Computed values

Within LDA, a two-dimensional (2D) nanosheet of rhombohedral antimony tritelluride (Sb2Te3) (R-3m, No. 166) (1-layer) is found to have an electron affinity of 4.44 eV.
Within r2SCAN+D4, a (110)-oriented B2 muriate of potash surface (film thickness 13.2 Å) is found to have an electron affinity of 0.73 eV. As measured, KCl (Fm-3m) has an electron affinity of 0.6 eV (published photoelectric threshold minus luminescence-excitation gap).
Within PBEsol, the (110) surface of HfCu (Pm-3m) (4.5 Å film) is found to have a mean nearest-neighbour (NN) spacing of 2.596 Å, an extent of the slab's atomic coordinates along the surface normal of 2.289 Å and a shortest nearest-neighbor distance of 2.596 Å.
a (110)-oriented rocksalt zirconium mononitride surface (Fm-3m, No. 225) (film thickness 9.6 Å) was studied in PBEsol, where its workfunction equals 2.77 eV. As measured, ZrN (Fm-3m) has a work function of 3.9 eV.
Within PBEsol, cubic RuNi3Si8 (Pm-3m, No. 221) (remark: doubtful: it includes the strain energy of another functional's geometry) is found to have a ΔE_mix vs. Fm-3m NiSi2 and Fm-3m RuSi2 of -53.81 meV per atom.
trigonal Al2Nb3Ti3C4 (P-3m1, No. 164) was studied in PBE, where its electronic density of states near the Fermi level (within about 0.4 eV) equals 0.323 states/eV per atom.
The (100) surface of Cd2ZnSSe2 (I-4m2) (10.5 Å film) was studied in LDA (remark: doubtful: it includes the strain energy of another functional's geometry), where its surface formation energy equals 0.49 J m-2.
Within r²SCAN, a (001)-oriented surface of tetragonal sodium rhenate(VII) (NaReO4) (I41/a, No. 88) (film thickness 8.7 Å) is found to have a valence band maximum below the vacuum level of 8.43 eV.
A two-dimensional (2D) nanosheet of 3R-tungsten disulphide (1-layer) was studied in r2SCAN+rVV10, where its effective mass of electrons equals 0.31 m_e.
A two-dimensional (2D) nanosheet of monoclinic ZnCdCl4 (C2/m, No. 12) (1-layer) was studied in r2SCAN+D3(BJ), where its valence band maximum below the vacuum level equals 8.23 eV.
orthorhombic Al2In2P3Sb (Amm2, No. 38) was studied in PBEsol, where its bulk modulus K equals 67 GPa.
a (001)-oriented orthorhombic Ni2Fe3 surface (Immm, No. 71) (film thickness 13.1 Å) was studied in PBEsol, where its mean nearest-neighbour (NN) spacing equals 2.409 Å, its extent of the slab's atomic coordinates along the surface normal equals 11.73 Å and its shortest nearest-neighbor distance equals 2.377 Å.
trigonal AlIn5P4As2 (P3m1, No. 156) was studied in HSE06+D3(BJ), where its theoretical widest gap in the density of states around EF equals 1.255 eV and its theoretical highest occupied to lowest unoccupied eigenvalue gap equals 1.255 eV.
orthorhombic NiPtGeSi (Pmn21, No. 31) was studied in SevenNet-0 (machine-learned potential), where its minimum optical phonon frequency ω_min at the Γ point (imaginary modes negative) equals 52.19 cm-1.
Within WC, a (100)-oriented surface of tetragonal diplatinum silicide (Pt2Si) (I4/mmm, No. 139) (film thickness 9.9 Å) is found to have a workfunction of 5.23 eV. Measurements on Pt2Si (I4/mmm) find a work function of 5.6 eV.
The neutral B_i defect in monoclinic LaB2C2 (C2/m, No. 12) (cell size N_atoms = 30) was studied in PBE, where its maximum atomic displacement in the host lattice equals 0.122 Å.
Within HSE06@PBE, a two-dimensional (2D) nanosheet of trigonal In2SeS (P3m1, No. 156) (4L) (remark: doubtful) is found to have a valence band maximum below the vacuum level of 5.86 eV.
monoclinic Bi2Pb2Sr2AsCl3 (Cm, No. 8) was studied in PET-MAD-S 1.6 (machine-learned potential), where its G_VRH equals 10.27 GPa, its Hill Young's modulus EH equals 27.61 GPa, its highest Γ-point phonon frequency of the simulation cell equals 191.8 cm-1, its Poisson's ratio (Hill) equals 0.344, its longitudinal sound velocity vl (polycrystalline) equals 2.643 km s⁻¹ and its transverse sound velocity vt of the polycrystalline aggregate equals 1.289 km s⁻¹.
a (11-20)-oriented trigonal AlInPAs surface (P3m1, No. 156) (film thickness 10.3 Å) was studied in PBE, where its electron affinity equals 4.00 eV.
cubic cesium tin tribromide was studied in PET-OMat-S (machine-learned potential), where its atomic volume equals 41.1 Å³ per atom.
Within PBEsol, monoclinic TiHfSi4 (C2/m, No. 12) is found to have an atomic volume of 14.9 Å³ per atom.
A (10-10) slab of platinum ditelluride (PtTe2) (roughly 10 Å in thickness, outermost Te sites occupied by S) was studied in PBEsol, where its electronic density of states near the Fermi level (within about 0.2 eV) equals 0.627 states/eV per atom.
Within PBEsol, Hg substituting for Al in AlGa3As4 (Pm-3m) (1 in 4) is found to have a substitution energy E_sub of 1.03 eV.
Na8TiSiO8 (P1) was studied in LAK, where its theoretical electronic band gap equals 3.75 eV.